Computed values

compound	symmetry	case	expt.	functional	remark	result
RhTaS4	-	2D sheet	-	HSE06	-	VBM depth below vacuum 6.3 eV
Li3InSe2	Cmme, #67	at 0.5 GPa	-	PBEsol	-	volume per atom 24 Å³ per atom
CsAuTe	Pmma	-3.6% biaxial strain in the (001) plane	-	PBEsol	doubtful	static dielectric constant κ 11
MgSnN2	P3m1	at 12 GPa	MgSnN2 (alloy, Fm-3m) at ambient pressure: band gap = 2.3 eV	PBE	-	calculated energy band gap 0.0 eV
rock salt silver chloride	Fm-3m, #225	-1% biaxial strain in the (111) plane	-	PBE+D3(BJ)	-	strain-induced change in total energy 0.195 meV atom⁻¹; mean in-plane stress σ∥ (positive = tensile) -0.199 GPa
Rh2Cr2O7	Fd-3m, #227	-	-	PBE+U	-	net magnetization 0.4 Bohr magnetons per atom
In2ScBN4	C2/m, #12	-	-	r2SCAN	-	calculated density 6.434 g cm⁻³; average nearest-neighbor distance ⟨dNN⟩ 2.057 Å; cell parameter a 10.51 Å; cell parameter along the b axis 2.978 Å; c-axis lattice parameter 5.677 Å; β angle of the conventional unit cell 97.53 degrees
Pb2Mo	P6_422, #181	-0.75% uniaxial strain along [1-100]	-	MACE-MPA-0 (machine-learned potential)	-	strain-induced change in total energy 0.260 meV atom⁻¹; tension-positive uniaxial stress -0.513 GPa
Al2AsSb	R3m	+2.4% shear strain between [0001] and [1-100]	-	PBEsol+D3(BJ)	without LO-TO splitting	ω_max(Γ) 371 1/cm
PbNiCu2S4	I-4, #82	-	-	revTPSS	-	volume per atom 20 Å³ per atom
BiPd2Y5	I4/mcm, #140	-	-	PET-OMat-S (machine-learned potential)	-	heat of formation -0.7 eV per atom
Ni2Co4Fe3Ge3	P-3m1, #164	-	-	PET-OMat-S (machine-learned potential)	-	min. optical phonon freq. at Γ (imag. as negative) 57.48 1/cm
Ga5Ag3	Amm2, #38	-	-	PBEsol	-	volume per atom 17 Å³ per atom
rock-salt TiN	Fm-3m	at 6 GPa	-	PET-OMat-S (machine-learned potential)	without LO-TO splitting	ω_max(Γ) 510 1/cm
1T-hafnium diselenide	P-3m1, #164	-	smallest direct gap = 2.02 eV (1T, reflectivity)	GW (G0W0@LDA)	-	calculated lowest direct bandgap 2.032 eV
alpha-germanium monosulfide	-	-	volume = 20.48 Å³/atom (diffraction)	r2SCAN+rVV10	-	volume per atom 21 Å³ per atom
PtTaS2Se2	C2/m, #12	-	-	LDA	doubtful: it includes the strain energy of another functional's geometry	heat of formation -0.5 eV per atom
Rh3Pt	Imm2	-	-	revTPSS	-	calculated energy band gap 0.0 eV
rock salt chromium nitride	Fm-3m, #225	-	CrN (Fm-3m): highest zone-centre phonon = 403 cm⁻¹ (film, 300 K, far-infrared ellipsometry)	PBE	not the ground state; without LO-TO splitting	ω_max(Γ) 220 1/cm
AgCo3	P-6m2, #187	on the lattice of Co3Pd	-	LDA	-	electronic density of states near the Fermi level (within about 0.2 eV) 0.899 states/eV per atom; average vF 3.010 10⁵ m/s; spin polarization around the Fermi energy -56.64 %; highest spin magnetic moment among all atomic sites 1.562 Bohr magnetons
MgGeN2	P3m1	-0.5% biaxial strain in the (0001) plane	-	PBEsol	doubtful	shortest N nearest-neighbour distance 1.757 Å
Ge3Sc2Se3Te3	C2/m	-	-	HSE06	-	calculated energy band gap 0.9 eV
Hf2ZrCP	R3m	-	-	r2SCAN	-	volume per atom 17 Å³ per atom
ScInN2	Pm	+3% uniaxial strain along [100], other dimensions held	-	PBEsol	-	average nearest-neighbor distance ⟨dNN⟩ 2.272 Å; shortest N nearest-neighbour distance 2.239 Å; distance from N to its farthest first-shell neighbor 2.377 Å